Simulation summary

| Formula | Space group | System | Theory | Remark | Result | experimental value |
|---|---|---|---|---|---|---|
| monoclinic Cd2Sn2BiAs3 | C2, #5 | - | PBEsol | - | lowest optical-branch frequency at the BZ center (negative for an imaginary mode) 31.38 1/cm | - |
| orthorhombic Mg2Cd3ZnSe6 | C222, #21 | - | PET-OMAD-S (machine-learned potential) | - | ΔH_f -0.8 eV per atom | - |
| monoclinic CdHgZn2S4 | Cm, #8 | - | PBEsol | - | ΔH_f -0.6 eV per atom | - |
| cubic BaSrCuAg | F-43m, #216 | - | HSE06 | - | lowest optical-branch frequency at the BZ center (negative for an imaginary mode) 51.96 1/cm | - |
| tetragonal Li3SbSe4 | I-42m, #121 | - | TPSSh | - | computed VBM–CBM gap 2.3 eV | - |
| monoclinic Cu2ZnCdV2O8 | C2/m, #12 | biaxially strained by +4.5% in the (001) plane, cell otherwise fixed | r2SCAN | doubtful: two programs disagree under PBEsol | mean in-plane stress σ_∥ (positive = tensile) 8.298 GPa | - |
| Ag2Bi2S3Se | C2 | on the lattice of Ag2Tl2S3Se | optB88-vdW | - | computed minimum direct energy gap 0.574 eV | - |
| tetragonal Cs2SrMnI4Br2 | I4/mmm, #139 | - | PBEsol | - | ΔH_f -1.5 eV per atom | - |
| monoclinic YInNb2O8 | P2, #3 | - | DD-r²SCANH | - | computed VBM–CBM gap 5.4 eV | - |
| RaPbSO6 | P312 | - | HISS | - | computed minimum direct energy gap 3.649 eV | - |
| tetragonal AuPd2Zn | I4/mmm, #139 | - | PET-OMAD-S (machine-learned potential) | - | lowest optical-branch frequency at the BZ center (negative for an imaginary mode) 136.4 1/cm | - |
| tetragonal MgAl2GeN4 | I-42m, #121 | +3% biaxial strain parallel to (100) | TPSS | - | computed minimum direct energy gap 3.011 eV | - |
| rhombohedral Sc4In3N7 | R-3m, #166 | - | PET-OMat-S (machine-learned potential) | - | elastic stiffness constant C44 100.8 GPa; Voigt-Reuss-Hill Poisson ratio ν_VRH 0.233; aggregate compressional wave velocity V_P 7.424 km/s; transverse sound velocity v_t of the polycrystalline aggregate 4.378 km/s; Θ_D (elastic) 628.0 K | - |
| monoclinic Zn2Sn2PAs3 | C2, #5 | - | r²SCAN+D3(BJ) | - | atomic volume 24 Å³ per atom | - |
| monoclinic InAsS | P2_1/m, #11 | uniaxial strain ε = +2.4% along [100] | LDA | - | lowest optical-branch frequency at the BZ center (negative for an imaginary mode) 28.61 1/cm | - |
| monoclinic Cs2TlInI4 | P2/m, #10 | - | DD-r²SCANH | - | computed minimum direct energy gap 4.410 eV | - |
| orthorhombic PbSeS | Pmn2_1, #31 | - | WC | - | atomic volume 29 Å³ per atom | - |
| rhombohedral InScZnO4 | R3m, #160 | - | SevenNet-0 (machine-learned potential) | without LO-TO splitting | ω_max(Γ) 585 1/cm | - |
| tetragonal NaCa2SbO | P4/mmm, #123 | - | PBEsol | - | Θ_D (elastic) 408.3 K | - |
| monoclinic PdAg5 | P2/m, #10 | - | PBEsol | - | atomic volume 16 Å³ per atom | - |
| In5As3S3 | Pmm2 | - | PBEsol | - | atomic volume 28 Å³ per atom | - |
| Ti3Ru2In3 | P-62m | - | PET-MAD-S 1.6 (machine-learned potential) | without LO-TO splitting | ω_max(Γ) 241 1/cm | - |
| rhombohedral Zn2STe | R3m, #160 | - | PBEsol | - | atomic volume 23 Å³ per atom | - |
| rhombohedral Ag2TiCl6 | R-3, #148 | - | AM05 | - | atomic volume 24 Å³ per atom | - |
| Sc2HfN3 | P-3m1 | - | r²SCAN+SOC | - | atomic volume 11 Å³ per atom | - |
| Nb2Si3C5 | P3m1 | - | PBEsol | without LO-TO splitting | ω_max(Γ) 787 1/cm | - |
| wurtzite zinc telluride | P6_3mc, #186 | uniaxial strain ε = +4.5% along [0001] | DD-RSH-CAM | - | computed minimum direct energy gap 2.094 eV | ZnTe (P63mc): band gap 2.3 eV (nanostructure, micro-photoluminescence of single nanowires at room temperature) |
| cubic BaCaAuP | F-43m, #216 | - | r2SCAN | - | lowest optical-branch frequency at the BZ center (negative for an imaginary mode) 72.25 1/cm; κ_l,avg (300 K) 0.760 W/(m·K); average κ_L at 300 K (isotopically pure) 0.761 W/(m·K) | - |
| tetragonal Mg2Sc2Zr | I4/mmm, #139 | - | AM05 | - | ΔH_f -0.1 eV per atom | - |
| monoclinic Mg2BeO3 | Cc, #9 | - | MACE-MPA-0 (machine-learned potential) | - | bulk modulus B_0 135 GPa | - |
| trigonal Ta2Si3C5 | P3m1, #156 | -2.25% strain along [0001], no Poisson relaxation | r2SCAN | - | DOS near E_F (about ±0.2 eV) 0.264 states/eV per atom; strain energy E_s 7.675 meV per atom; stress along the uniaxial loading direction (positive for tension) -9.419 GPa | - |
| monoclinic Al3GaS4Te2 | Cm, #8 | - | SevenNet-0 (machine-learned potential) | - | bulk modulus B_0 26 GPa | - |